Computed values

1. VW<sub>3</sub>Ge<sub>2</sub>Si<sub>6</sub> (Cm): DFT (PBEsol) a-axis lattice constant 7.895 Å, unit-cell edge length b 4.544 Å, unit cell dimension c 9.085 Å, ρ 9.336 g/cm3, average nearest-neighbor distance 2.586 Å, lattice parameter β (conventional cell) 90.05 deg
2. Mn2NBr (P3m1), on the lattice of Co2NBr: AM05 (remark: doubtful) avg. Fermi velocity v<sub>F</sub> 2.003 10⁵ m/s
3. YAgF<sub>4</sub> (R-3m): optB88-vdW atomic volume 15.0 Å^3/atom
4. ZrMo<sub>2</sub>O<sub>8</sub>, 2D form, biaxial strain ε<sub>∥</sub> = +1%: r2SCAN meta-GGA theoretical E<sub>g</sub> 3.69 eV
5. HfMoCN (P3m1), biaxial ε<sub>∥</sub> = +3%, (0001) plane: DFT (PBEsol) electronic density of states near the Fermi level (within about 0.2 eV) 0.490 states/eV per atom, avg. Fermi velocity v<sub>F</sub> 3.836 10⁵ m/s, E<sub>strain</sub> 35.44 meV per atom, mean in-plane stress σ<sub>∥</sub> (positive = tensile) 16.36 GPa
6. MgZn4O5 (I-4), +2% biaxial strain in the (001) plane: HSE06@PBE theoretical min. direct gap 2.873 eV [experimental value: Zn0.8Mg0.2O (alloy, Fm-3m): smallest direct gap 4.73 eV (film, abstract says band gap)]
7. GaAl<sub>2</sub>AsSb<sub>2</sub> (P3m1): MS2 harmonic mean of the directional hole effective masses 0.165 m0
8. CoAgC2 (Amm2): DFT (PBE) ΔE<sub>f</sub> 0.96 eV per atom